Simulation summary

| Compound | Space group | System | experiment | Functional | Remark | Result |
|---|---|---|---|---|---|---|
| YTi2Si2 | P-3m1, no. 164 | - | - | DFT (PBEsol) | - | density 3.953 g/cm³; mean distance to the nearest neighbour 2.606 Å; lattice constant a 4.066 Å; lattice constant c 7.065 Å; mean distance from the Ti site to its 4 nearest neighbours 2.562 Å |
| CuAu-I GaAlAs2 | - | (001)-plane biaxial strain: -1% | - | DFT (PBE) | - | lowest optical phonon at the zone centre (negative if imaginary) 86.12 cm⁻¹ |
| Si3Ge5 | Pmm2 | +1.5% biaxial strain in the (100) plane | - | r2SCAN meta-GGA | - | calculated smallest direct gap 0.690 eV |
| TaNb | Cmmm | +2.25% shear strain between [010] and [001] | - | SevenNet-l3i5 (machine-learned potential) | without LO-TO splitting | top optical phonon 186 cm-1 |
| cubic CaTiO3 | Pm-3m | - | CaTiO3 (Pnma): Debye temperature = 750 K (calorimetric, from low-temperature heat capacity); CaTiO3 (perovskite, Pnma): Poisson's ratio = 0.25, longitudinal speed of sound = 8.84 km/s (isotropic aggregate value), transverse speed of sound = 5.07 km/s (isotropic aggregate) | DFT (PBE) | - | Poisson's ratio (Hill average) 0.253; longitudinal speed of sound in a polycrystal 9.025 km/s; transverse speed of sound in a polycrystal 5.193 km/s; elastic Debye temperature 755.5 K |
| Sc2Ge2Te5 | P-3m1 | +4.5% biaxial strain in the (0001) plane, other dimensions held | - | vdW-DF-C09 | - | calculated smallest direct gap 0.762 eV |
| LiCrS2 | C2/m, no. 12 | (001)-plane biaxial strain: -1.6% | unstrained LiCrS2 (P-3m1): volume = 15.57 Å³/atom (diffraction) | DFT (PBEsol) | - | volume 14.6 Å³/atom |
| SrVAs2 | I4/mmm, no. 139 | - | - | TPSS | doubtful | density of states within about 0.2 eV of the Fermi level 0.623 states/eV per atom |
| TiZrTe4 | P2/m | - | - | SCAN | - | calculated band gap 0.00 eV |
| InGaAl6N8 | Pm, no. 6 | +2.4% strain along the [010] axis, no transverse cell relaxation | - | DFT (PBEsol) | - | mean distance to the nearest neighbour 1.919 Å; shortest distance from N to its first shell of neighbours 1.847 Å; longest distance from N to its first shell of neighbours 2.151 Å |
| Ru2Co2NiSi10 | R3m, no. 160 | uniaxial strain ε = -1.5% along [0001] | - | DFT (PBE) | - | lattice constant a 3.825 Å; lattice constant c 48.80 Å; density 5.314 g/cm³; mean distance to the nearest neighbour 2.342 Å; shortest distance from Ni to its first shell of neighbours 2.338 Å; longest distance from Ni to its first shell of neighbours 2.362 Å |
| scheelite calcium tungsten oxide | - | (001)-plane biaxial strain: -1% | - | DFT (PBE) | - | strain normal to the (001) plane 0.790 % |
| WMo3Se2Te6 | P3m1, no. 156 | - | - | rev-vdW-DF2 | doubtful | mean electron mass 0.52 m_e |
| VPtS2Se2 | C2/m, no. 12 | - | - | PBE+D3(BJ) | - | density 6.895 g/cm³; mean distance to the nearest neighbour 2.430 Å; lattice constant a 12.16 Å; lattice constant b 3.464 Å; lattice constant c 6.153 Å; β of the conventional cell 119.5 ° |
| scandium aluminate (ScAlO3) | R-3, no. 148 | - | - | DFT-LDA | - | mean electron mass 2.49 m_e |
| TaTi3Si2Ge2 | Pmmm | - | - | MACE-MPA-0 (machine-learned potential) | - | shear modulus (Hill average) 49.42 GPa; Young's modulus (Hill average) 132.7 GPa; Poisson's ratio (Hill average) 0.342; longitudinal speed of sound in a polycrystal 5.454 km/s; transverse speed of sound in a polycrystal 2.672 km/s; elastic Debye temperature 356.2 K |
| BiSbTe3 | R3m, no. 160 | - | - | MACE-MPA-0+D3(BJ) (machine-learned potential) | - | volume 32.7 Å³/atom |
| SnSi5 | P3m1, no. 156 | - | - | r2SCAN meta-GGA | - | volume 22.4 Å³/atom |
| Ni7Ru | Fm-3m, no. 225 | - | - | r2SCAN meta-GGA | doubtful | Poisson's ratio (Hill average) 0.300; longitudinal speed of sound in a polycrystal 6.093 km/s; transverse speed of sound in a polycrystal 3.256 km/s; elastic Debye temperature 485.4 K |
| NbVW2Ge4Si4 | Pmmm | +2.25% shear strain between [010] and [100] | - | DFT (PBE) | - | mean distance to the nearest neighbour 2.648 Å; shortest distance from W to its first shell of neighbours 2.652 Å; longest distance from W to its first shell of neighbours 2.784 Å |
| CuMnO2 | P-1, no. 2 | at a pressure of 4.5 GPa | - | r2SCAN+rVV10 | - | net moment 0.00 μB/atom |
| MgZnSe2 | P3m1 | - | - | DFT-LDA | - | calculated band gap 1.31 eV |
| VHfCN | P4/mmm | - | - | SevenNet-l3i5 (machine-learned potential) | - | elastic constant C44 115.6 GPa; Poisson's ratio (Hill average) 0.281; longitudinal speed of sound in a polycrystal 7.210 km/s; transverse speed of sound in a polycrystal 3.982 km/s; elastic Debye temperature 596.6 K |
| SnGe2N4 | R3m | +3.6% shear strain between [1-100] and [11-20] | - | DFT (PBEsol) | - | mean electron mass 0.15 m_e |